r2SCAN+rVV10 predicts that phenakite-type lithium tetrafluoroberyllate has a K_0 of 56 GPa.
r2SCAN gives monoclinic Cr4 Lu1 Sc1 Si4 (#11) a K_0 of 101 GPa.
r2SCAN predicts that tetragonal Ga1 Ge1 Mn2 Pa1 (#107) has a K_0 of 89 GPa.
r2SCAN gives triclinic Al2 Mo2 O7 (#2) a K_0 of 221 GPa.
r2SCAN+rVV10 predicts that orthorhombic Cr6 Ni1 Pd2 Rb6 Te12 (#69) has a K_0 of 19 GPa.
r2SCAN predicts that BeAlZrBO6 (P-1) has a K_0 of 228 GPa.
PBEsol gives cubic Ni23 P6 (#225) a K_0 of 214 GPa.
r2SCAN predicts that Fe2P-type dimanganese phosphide has a K_0 of 111 GPa.
r2SCAN gives KMnP (P63/mmc) a K_0 of 36 GPa.
r2SCAN+rVV10 predicts that tetragonal Cu18 O15 Zn2 (#88) has a K_0 of 141 GPa.
r2SCAN gives RbPO3 (P1) a K_0 of 24 GPa.
r2SCAN+rVV10 predicts that monoclinic boron trioxide (#9) has a K_0 of 18 GPa. As measured, B2O3 (amorphous) has a bulk modulus of 12.1 GPa (293 K).
r2SCAN+rVV10 predicts that monoclinic Cs1 Ga1 Po2 (#15) has a K_0 of 18 GPa.
r2SCAN gives monoclinic ferric selenide (#15) a K_0 of 20 GPa.
r2SCAN+U predicts that triclinic Ni3 O6 V2 (#2) has a K_0 of 171 GPa.
r2SCAN predicts that monoclinic Al2 Mn1 Se5 V1 (#6) has a K_0 of 28 GPa.
r2SCAN+rVV10 predicts that hexagonal S5 Sc2 Zr3 (#187) has a K_0 of 133 GPa.
r2SCAN gives hexagonal B1 Os4 Re5 (#187) a K_0 of 406 GPa.
r2SCAN+rVV10 predicts that PbMgCd4O2(OH)6F4 (Pm) has a K_0 of 99 GPa.
r2SCAN predicts that HfCo2Be (Fm-3m) has a K_0 of 139 GPa.
r2SCAN predicts that tetragonal Cr3 N1 Zn1 (#115) has a K_0 of 129 GPa.
r2SCAN predicts that tetragonal Ni2 Pd3 (#129) has a K_0 of 193 GPa.
r2SCAN gives cubic lanthanum trifluoride (#223) a K_0 of 139 GPa. Experimentally, LaF3 (P-3c1) has a bulk modulus of 100 GPa.
r2SCAN+U gives orthorhombic Fe1 O2 Zn1 (#43) a K_0 of 133 GPa.
r2SCAN+D4 predicts that Bi2Se3 (Fd-3m) has a K_0 of 8 GPa. When Bi2Se3 (rhombohedral tetradymite, R-3m) is measured, the bulk modulus is 53 GPa (300 K, high-pressure powder XRD).
r2SCAN gives monoclinic Ir2 Nb1 Os6 Ta1 (#5) a K_0 of 358 GPa.
r2SCAN gives tetragonal Ga2 Ti1 V5 (#115) a K_0 of 131 GPa.
r2SCAN predicts that rhombohedral Ca4 O5 V1 (#166) has a K_0 of 130 GPa.
r2SCAN predicts that rhombohedral Co4 Fe5 Ge1 (#166) has a K_0 of 207 GPa.
r2SCAN gives AlB2-type uranium diboride a K_0 of 205 GPa. In experiments on UB2 (P6/mmm), the bulk modulus is 216 GPa.
r2SCAN predicts that monoclinic Li2 N6 Ti3 V1 (#12) has a K_0 of 210 GPa.
r2SCAN gives Li2MnPd3 (R-3m) a K_0 of 89 GPa.